Within r2SCAN+rVV10, I1 In1 La1 (R-3m) is found to have a ΔE_f of -1.21 eV atom⁻¹. Bi1 K2 Li1 (P6_3/mmc) was studied in HSE06+D3, where its ΔE_f equals -0.51 eV atom⁻¹. Within DFT (LDA), YMg2Si2 (P4/mmm) is found to have a ΔE_f of -0.43 eV atom⁻¹. Ag1 Cd3 Te4 (P-43m) was studied in DFT-PBE, where its ΔE_f equals -0.31 eV atom⁻¹. Within r2SCAN+rVV10, Ac1 Pt2 Sn1 (Pmma) is found to have a ΔE_f of -0.98 eV atom⁻¹. Ga15 Li15 Mg2 O32 (R-3m) was studied in DFT-r2SCAN, where its ΔE_f equals -2.22 eV atom⁻¹. As1 O1 Y1 Zn1 (R-3m) was studied in DFT-r2SCAN, where its ΔE_f equals -2.03 eV atom⁻¹. Within DFT-r2SCAN, B1 Mg1 Pd3 (Pm-3m) is found to have a ΔE_f of -0.45 eV atom⁻¹. Within DFT-r2SCAN, K1 Li2 Sb1 (P6_3/mmc) is found to have a ΔE_f of -0.68 eV atom⁻¹. Within r2SCAN+rVV10, Ir1 La2 Ru1 (I4/mmm) is found to have a ΔE_f of -0.30 eV atom⁻¹. Within r2SCAN+D4, Cl1 Sb1 Th1 (P4/nmm) is found to have a ΔE_f of -1.64 eV atom⁻¹. Within r2SCAN+rVV10, Ba2InSbSe5 (Cmc21) is found to have a ΔE_f of -1.40 eV atom⁻¹. Within r2SCAN+rVV10, Cl1 Cu1 H3 N1 (I2_13) is found to have a ΔE_f of -0.53 eV atom⁻¹. Within DFT-r2SCAN, Ba2 Li1 Pt2 (C2/c) is found to have a ΔE_f of -0.70 eV atom⁻¹. Within rev-vdW-DF2, La1 Te3 (Cmcm) is found to have a ΔE_f of -1.10 eV atom⁻¹. KPb2F5 (Imm2) was studied in DFT-r2SCAN, where its ΔE_f equals -2.63 eV atom⁻¹. Within DFT-r2SCAN, Al1 Gd2 Ni2 (Immm) is found to have a ΔE_f of -0.47 eV atom⁻¹. Within r2SCAN+rVV10, AuCu3-type YIn3 (Pm-3m) is found to have a ΔE_f of -0.55 eV atom⁻¹. Hf2Ir (I4/mcm) was studied in DFT-r2SCAN, where its ΔE_f equals -0.76 eV atom⁻¹. Within DFT-r2SCAN, Ga1 Ir1 Y1 (Pnma) is found to have a ΔE_f of -0.94 eV atom⁻¹. Ac1 Ir2 (Fd-3m) was studied in DFT-PBE, where its ΔE_f equals -0.55 eV atom⁻¹. Ge1 O6 Sr2 Ti1 (Fm-3m) was studied in DFT-PBEsol, where its ΔE_f equals -2.82 eV atom⁻¹. Al2 B2 O7 Sr1 (Cmcm) was studied in DFT-r2SCAN, where its ΔE_f equals -3.07 eV atom⁻¹. Within DFT-r2SCAN, Ba1 Bi1 F6 Rb1 (Cm) is found to have a ΔE_f of -3.23 eV atom⁻¹. Within HSE06+D3, Bi4 Cl7 O4 Tl1 (C222_1) is found to have a ΔE_f of -1.21 eV atom⁻¹. Measurements on LuN (Fm-3m) find a formation enthalpy of -339 kJ/mol (rock salt). rocksalt LuN was studied in DFT-PBE, where its ΔE_f equals -1.76 eV atom⁻¹. Within DFT-r2SCAN, Ho1 Ni2 Si2 (I4/mmm) is found to have a ΔE_f of -0.88 eV atom⁻¹. Within r2SCAN+rVV10, Bi1 Te3 (C2) is found to have a ΔE_f of -0.13 eV atom⁻¹. As measured, Li2SeO4·H2O (P21) has a formation enthalpy of -1419 kJ/mol for Li2H2SeO5 (298.15 K, National Bureau of Standards evaluation of thermochemical measurements). Within DFT-r2SCAN, Li2SeO4·H2O (P2_1) is found to have a ΔE_f of -1.41 eV atom⁻¹. Ba1 Ge1 Pt1 (P2_13) was studied in DFT-r2SCAN, where its ΔE_f equals -1.02 eV atom⁻¹. Within DFT-r2SCAN, Tl2SrTa2O7 (I4/mmm) is found to have a ΔE_f of -2.66 eV atom⁻¹. Within r2SCAN+rVV10, B1 Cl3 I1 K1 (P2_1) is found to have a ΔE_f of -1.34 eV atom⁻¹.